SCAN+rVV10 run on TiNbAu (P4/nmm) finished: cell volume per atom = 16.9 Å3/atom
r2SCAN run on Sr2Mg2CdAgSn4 (C222) finished: longitudinal acoustic velocity (polycrystalline average) = 3.754 km/s, transverse elastic wave velocity in the polycrystal = 2.077 km/s, Debye temperature derived from elastic moduli = 228.8 K
M05-2X run on BaGa2SiN4 (I-42m) finished: calculated bandgap energy = 4.50 eV
mBEEF run on ordered Ba0.5Sr0.5O2 (Pmmn), superlattice with 2/2 periodicity finished: cell volume per atom = 17.3 Å3/atom
BEEF-vdW run on wolframite-type InVO4 (P2/c), -3% biaxial strain in the (001) plane finished: calculated smallest direct gap = 1.539 eV
r2SCAN run on ordered Zn0.5Cd1.5InPN4 (P1) finished: directional harmonic mean hole mass ⟨1/mh*⟩⁻¹ = 1.076 mₑ, maximum zone-centre vibrational frequency of the computational cell = 930.5 cm^-1, energy relative to the composition-weighted average of Zn2InPN4 and Cd2InPN4 in their Pmn21 forms = 13.39 meV/atom
HISS run on SrPtSn (P4/nmm) finished: N(E) within ~0.2 eV of EF = 0.513 states/eV per atom
evGW0@r2SCAN run on Ti2Pt2GeSi (R3m) finished: calculated bandgap energy = 1.46 eV
r2SCAN run on Ta3Pb (P4/mmm) finished: N(E) within ~0.2 eV of EF = 0.519 states/eV per atom, mean Fermi speed = 4.261 10⁵ m/s
HSE06 run on Ag2HgSiS3Se (Cm) (remark: without LO-TO splitting) finished: ω_max(Γ) = 506 cm^-1
PET-MAD-S 1.6 (machine-learned potential) run on Sr2CuO3 (Immm), uniaxial strain ε = +2% along [001] finished: cell volume per atom = 14.6 Å3/atom [measured: unstrained Sr2CuO3 (Immm): volume = 14.54 Å³/atom (diffraction)]
rVV10 run on 3R-MoS2 (R3m), -2% uniaxial strain along [1-100] (remark: without LO-TO splitting) finished: ω_max(Γ) = 444 cm^-1 [measured: unstrained MoS2 (P63/mmc): highest zone-centre phonon = 470 cm⁻¹ (300 K, infrared reflectivity)]